Calculated properties

| Crystal | Symmetry | Case | observed | Theory | Remark | Result |
|---|---|---|---|---|---|---|
| aluminum nitride | - | - | band gap = 6.23 eV (300 K) | HSE06 hybrid DFT | - | computed smallest direct gap 5.633 eV |
| lithium niobate-type magnesium titanate | - | -1% uniaxial strain along [11-20] | unstrained MgTiO3 (R-3): volume = 10.25 Å³/atom (diffraction) | PET-OMat-S (machine-learned potential) | - | atomic volume 10.5 A^3/atom |
| ordered Sn$_{0.4}$Ge$_{0.6}$Se$_{0.2}$Te$_{0.8}$ | R3m, no. 160 | - | - | rVV10 | without LO-TO splitting | top zone-centre optical mode 163 cm⁻¹ |
| Ag1 Co2 Ta1 | P4/mmm, no. 123 | - | - | OFR2 | - | atomic volume 13.5 A^3/atom |
| argutite (germanium dioxide) | - | +1.6% uniaxial strain along [001] | unstrained GeO2 (rutile, P42/mnm): band gap = 4.68 eV (10 K, optical absorption) | revPBE0 | - | computed smallest direct gap 4.289 eV |
| Au1 Pd2 Zn1 | I4/mmm, no. 139 | - | - | HSE06 hybrid DFT | - | density of states within about 0.2 eV of the Fermi energy 0.196 states/eV per atom; average Fermi velocity 11.55 10⁵ m/s |
| Bi2 Ca5 O2 | P4/mmm, no. 123 | - | - | HSE06 hybrid DFT | - | computed energy gap 1.32 eV |
| Al6 Ti2 Y1 | P6/mmm, no. 191 | - | - | r2SCAN meta-GGA | - | mass per unit volume 3.650 g/cm3; mean NN distance 2.640 Å; length of lattice vector a 7.658 Å; lattice parameter c 3.104 Å; ⟨d$_{NN}$⟩ (Ti site, 14-fold coordination) 2.989 Å |
| In6 S2 Se1 Te3 | P1, no. 1 | - | - | rVV10 | - | atomic volume 30.3 A^3/atom |
| Hf1 In1 Ni1 Rh1 | F-43m, no. 216 | on the lattice of HfRuRhIn | - | DFT (PBEsol) | - | computed energy gap 0.00 eV |
| Bi1 Ga1 O3 | R3c, no. 161 | - | - | r2SCAN meta-GGA | - | formation enthalpy -1.68 eV per atom |
| Fr2 I6 K1 La1 | Fm-3m, no. 225 | - | - | r2SCAN meta-GGA | doubtful | hole effective mass (harmonic mean over directions) 1.421 m_e |